Simulation summary

Q: What does DD-RSH-CAM with spin-orbit coupling give for CdZn2Se3 in Cc?
A: The computed bandgap energy is 2.52 eV.

Q: What does DD-r²SCANH with spin-orbit coupling give for LuYO2(O2) in Cm?
A: The E_g^dir − E_g (DD-r2SCANH) is 0.15 eV.

Task: estimate the a hybrid's calculation of manganese's light (HSE06 ΔSCF on r²SCAN+U's structure, scaled to measurement) result for orthorhombic caesium calcium iodide.
Answer: luminescence energy of divalent manganese 1.999 eV

Task: estimate the DFT (r2SCAN) result for TiTa2B4 in Immm.
Answer: modulus of rigidity 238 GPa and E 560 GPa